We ran r2SCAN on cubic ordered NaBr<sub>0.75</sub>Cl<sub>0.25</sub> in Pm-3m (fixed Ag<sub>4</sub>Br<sub>3</sub>Cl cell) and found that its computed smallest direct gap is 5.475 eV. We ran HSE06 on tetragonal aluminum tantalate in I-4m2 and found that its computed smallest direct gap is 3.949 eV. When trigonal PbCdSSe in P3m1 is calculated with HSE06, the computed smallest direct gap is 2.333 eV. Experimentally, unstrained InSe (P-6m2) has a band gap of 1.31 eV (4 K, near-band-edge photoluminescence peak). When epsilon-indium monoselenide (-2.4% (0001) biaxial strain, out-of-plane dimension fixed) is calculated with HSE06@PBE, the computed smallest direct gap is 1.274 eV. When monoclinic Mg<sub>6</sub>O<sub>5</sub>S in P2/m (uniaxially strained by -2.25% along [010]) is calculated with PBEsol, the computed smallest direct gap is 1.687 eV. When monoclinic Pb<sub>3</sub>SeO<sub>6</sub> in P2<sub>1</sub>/m (fixed Pb<sub>3</sub>SO<sub>6</sub> cell) is calculated with PBE0@PBE, the computed smallest direct gap is 4.200 eV. When trigonal GeSi<sub>5</sub> in P3m1 (uniaxially strained by +2% along [0001]) is calculated with PBE, the computed smallest direct gap is 1.257 eV. In the lab, AlGa2N3 (alloy, P63mc) shows a band gap of 4.09 eV (film, photoluminescence peak). We ran PBEsol on trigonal AlGa<sub>2</sub>N<sub>3</sub> in P-3m1 (pressurized to 8 GPa) and found that its computed smallest direct gap is 2.596 eV. As measured, unstrained TiO2 (rutile, P42/mnm) has a smallest direct gap of 3.2 eV. When rutile TiO2 in P42/mnm (+1% biaxial strain in the (001) plane) is calculated with PBEsol, the computed smallest direct gap is 1.883 eV. When cubic ordered Al<sub>0.75</sub>Ga<sub>0.25</sub>P in P-43m (uniaxially strained by +1.5% along [001]) is calculated with HSE06@PBE, the computed smallest direct gap is 2.251 eV. When MgF2 (P42/mnm) at ambient pressure is measured, the band gap is 12.0 eV. When pyrite-type magnesium fluoride (pressurized to 20 GPa) is calculated with GW (G0W0 from PBEsol), the computed smallest direct gap is 12.47 eV. Experiment gives Se (P3221) at ambient pressure a smallest direct gap of 1.95 eV (at an unstated temperature). We ran r2SCAN+D3(BJ) on trigonal selenium in P3<sub>2</sub>21 (pressurized to 3 GPa) and found that its computed smallest direct gap is 0.686 eV. We ran revPBE on an atomically thin sheet of hafnium disulfide (uniaxially strained by +1% along a shortest lattice vector) and found that its computed smallest direct gap is 2.016 eV. We ran LAK on rhombohedral TiZn<sub>2</sub>GeO<sub>6</sub> in R3 and found that its computed smallest direct gap is 3.331 eV. We ran PBEsol+U on monoclinic Ti<sub>2</sub>ZrHfO<sub>8</sub> in Cm (-3% [010] uniaxial strain, lateral dimensions fixed) and found that its computed smallest direct gap is 3.837 eV. In the lab, unstrained SrTiO3 (Pm-3m) shows a smallest direct gap of 3.85 eV (spectroscopic ellipsometry at room temperature). When cubic SrTiO3 in Pm-3m (-1.5% biaxial strain in the (111) plane) is calculated with GLLB-SC, the computed smallest direct gap is 4.192 eV.